Simulation summary

r2SCAN+SOC run on orthorhombic Ag3Sr [Pnma, No. 62] finished: volume = 23.5 Å^3/atom
mBEEF run on trigonal Bi2Zn [P-3m1, No. 164] finished: Fermi velocity averaged over the Fermi surface = 7.904 10⁵ m/s
PBEsol run on cubic F3TlYb [Pm-3m, No. 221] finished: electron effective mass m* = 0.43 m_e
RS-DDH run on rhombohedral B2Ga2P3Sb [R3m, No. 160] finished: calculated minimum direct band gap = 1.143 eV
LDA run on rhombohedral ordered MgS0.25Te0.75 [R3m, No. 160] finished: frequency of the lowest Γ-point optical mode (negative values denote imaginary frequencies) = 29.98 cm-1
GFN1-xTB (tight binding) run on hexagonal PbTe [P63/mmc, No. 194], started as NiAs type finished: C44 = 109.3 GPa, Hill-averaged Poisson ratio = 0.315, speed of sound (longitudinal, polycrystalline) = 3.998 km s⁻¹, polycrystalline shear wave velocity = 2.079 km s⁻¹, θ_D from the mean sound velocity = 222.6 K [experiment: PbTe (Fm-3m): Poisson's ratio = 0.26, longitudinal speed of sound = 2910 m/s (300 K, ultrasonic pulse-echo); PbTe (NaCl type, Fm-3m): transverse speed of sound = 1600 m/s; PbTe (phase not stated): Debye temperature = 136 K (100 K)]
r²SCAN run on CsPbBr3 [P4/mbm] finished: orientationally averaged effective hole mass (harmonic average) = 0.244 m_e [experiment: CsPbBr3 (Pnma): hole mass = 0.24 m_e (single crystal, angle-resolved photoelectron spectroscopy)]
N12 run on orthorhombic Au3InSb2 [Cmcm, No. 63] finished: DOS within ~0.4 eV of E_F = 0.375 states/eV per atom
r²SCAN run on monoclinic Se5Ta2 [C2/c, No. 15] (remark: doubtful: the gap is so narrow that the bands may be inverted) finished: electron effective mass m* = 0.18 m_e
r²SCAN run on orthorhombic La4PtS2Se [Imma, No. 74], Imma order with 46% unlike pairs finished: E_form = -2.07 eV/atom
r²SCAN run on trigonal ordered In1.5Ga1.5NAs2 [P3m1, No. 156] finished: volume = 21.1 Å^3/atom
PBEsol run on tetragonal ordered Sr0.5Ca0.5Co2C2 [I422, No. 97] finished: E_form = 0.18 eV/atom